Simulation summary

crystal; space group; case; theory; calculated Eg [eV]; experiment
ordered Mg₀.₅Cd₀.₅S(112̄0); R3m; 6.1 Å film; HISS; 3.79; -
PdNi5; P-3m1; (10-10) surface, 8.8 Å film; r²SCAN+rVV10; 0.00; -
ZrHfSi₂Se₈; I4̄; -; WC; 0.00; -
InAuZr(112̄0); P6₃mc; 4.6 Å film; HSE06 hybrid DFT; 0.00; -
Ir₂YP₂(100); P4/nmm; 6.1 Å film; HSE06 hybrid DFT; 0.00; -
Ni₂Pt₃Co(010); C2/m; 8.0 Å film; r2SCAN meta-GGA; 0.00; -
Cr3Fe3GeAs2; P-62m; (10-10) surface, 15.3 Å film; r2SCAN meta-GGA; 0.00; -
CrSbS3; Pnma; (001) surface, 12.5 Å film; HSE06 hybrid DFT; 1.74; bulk CrSbS3 (Pnma): band gap 0.9 eV (resistivity against temperature)